xenotime O4PTb / r2SCANh / C33 389 GPa / C44 76.5 GPa / C66 16.6 GPa
C15 LaPt2 / SCAN / lattice parameter a 7.753 Å [experiment: a = 7.774 Å (diffraction)]
O21Pb4Se6V2 (space group Fdd2, #43), on the r2SCAN structure / mBJ / theoretical band gap 2.8 eV
orthorhombic AlO3Sm / r2SCAN+D3 / static dielectric constant 19 [experiment: static permittivity 20 (perovskite, ceramic, at microwave frequency)]
Ni3Si (space group Pm-3m) / r2SCAN+rVV10 / compression modulus 248 GPa
wurtzite ZnS (space group P63mc), on the r2SCAN structure / B3LYP / theoretical minimum vertical gap between the valence and conduction bands 3.71 eV [experiment: band gap 3.91 eV (2H, 2 K, gap at Gamma)]
Ba2InSe5Sm (space group Cmc21, #36) / vdW-DF-cx / formation energy from the elements -1.7 eV per atom
scheelite-type CaMoO4 / r2SCAN meta-GGA (remark: without LO-TO splitting) / top zone-centre optical mode 895 cm⁻¹ [experiment: highest zone-centre phonon 877 cm⁻¹ (Raman spectroscopy)]
B2Fe2O5 (space group P-1, #2) / r2SCAN meta-GGA / average volume per atom 10 Å^3/atom
AlI3 (space group P21/c, #14) / PBE0 / lattice parameter a 10.232 Å / cell length b 6.772 Å / c lattice constant 12.776 Å / interaxial angle β 108.43 deg
Bi2Ga4O9 (space group Pbam) / SCAN / compression modulus 103 GPa [experiment: bulk modulus 102 GPa (synchrotron powder XRD in diamond anvil cell)]
ilmenite FeO3Ti (space group R-3, #148) / vdW-DF2 / lattice parameter a 5.166 Å / c lattice constant 14.453 Å [experiment: a = 5.08, c = 14.13 Å (ilmenite)]
C2Gd (space group I4/mmm, #139) / vdW-DF-cx / average volume per atom 14 Å^3/atom
ErVO4 (space group I41/amd) / MS2 / average volume per atom 13 Å^3/atom [experiment: volume 13.17 Å³/atom (diffraction)]
beta-CN2Sr / LAK / lattice parameter a 3.988 Å / c lattice constant 15.173 Å [experiment: a = 3.973, c = 15.028 Å (293 K, diffraction)]
Li2SO4·H2O (space group P21, #4), on the r2SCAN structure / an optimally tuned hybrid / theoretical minimum vertical gap between the valence and conduction bands 10.26 eV
RbSb (space group P212121, #19) / vdW-DF-cx / lattice parameter a 7.207 Å / cell length b 7.243 Å / c lattice constant 12.792 Å [experiment: a = 7.315, b = 7.197, c = 12.815 Å (on the paper's own axes)]
Si3U (space group Pm-3m, #221) / DFT-LDA / net spin moment 0.0 μB per atom
calciotantite (CaO11Ta4), on the r2SCAN structure / G0W0 from HSE06 / theoretical minimum vertical gap between the valence and conduction bands 5.97 eV [experiment: band gap 4.4 eV (powder)]
Ag7P3PbS12 (space group P21/c, #14) / DFT (PBEsol) / average volume per atom 21 Å^3/atom [experiment: volume 21.37 Å³/atom (293 K, diffraction)]
Tl2SeO4 (space group Pnma) / optB86b-vdW / average volume per atom 19 Å^3/atom [experiment: volume 18.91 Å³/atom (diffraction)]
NiAs-type PtSn (space group P63/mmc) / SCAN / lattice parameter a 4.113 Å / c lattice constant 5.415 Å [experiment: a = 4.103, c = 5.428 Å (NiAs type)]
AsS2Tl (space group P21/c, #14), on the r2SCAN+rVV10 structure / HISS / theoretical band gap 2.4 eV [experiment: band gap 2.25 eV (lorandite, single crystal, polarized optical spectroscopy)]
rock-salt BaTe (space group Fm-3m), on the r2SCAN+rVV10 structure / r2SCAN+rVV10's gap plus its shift to 300 K, by r2SCAN's harmonic phonons, and in part a learned potential's expansion of a structure that it relaxed and DFT didn't / theoretical band gap 1.8 eV
MnP-type NiSi (space group Pnma, #62) / DFT-LDA / lattice parameter a 5.057 Å / cell length b 3.333 Å / c lattice constant 5.466 Å [experiment: a = 5.182, b = 3.334, c = 5.619 Å (powder X-ray diffraction, on the paper's own axes)]
CdSb (space group Pbca, #61) / PET-OMATPES (a learned potential that was trained on r2SCAN), at its own relaxed structure and not DFT's / average volume per atom 29 Å^3/atom [experiment: volume 28.46 Å³/atom (diffraction)]
hexagonal Laves phase Al2Hf / r2SCAN0 / average volume per atom 17 Å^3/atom
FeGeH6O6 (space group P1, #1) / revPBE+D3 (remark: D3 may have made this false) / m_spin(Fe) 3.42 μB
NdO3Sc (space group Pnma, #62) / DFT (PBEsol) / lattice parameter a 5.767 Å / cell length b 7.970 Å / c lattice constant 5.544 Å [experiment: a = 5.777, b = 8.007, c = 5.581 Å (diffraction, on the paper's own axes)]
omeiite (As2Os) / r2SCANh / formation energy from the elements -0.3 eV per atom
tolbachite (Cl2Cu) (space group C2/m, #12) / vdW-DF2 / average volume per atom 24 Å^3/atom [experiment: volume 21.92 Å³/atom (diffraction)]
honeycomb IrNa2O3 / B3LYP (remark: the highest of several in any direction) / long-wavelength LO phonon frequency ωLO 594 cm⁻¹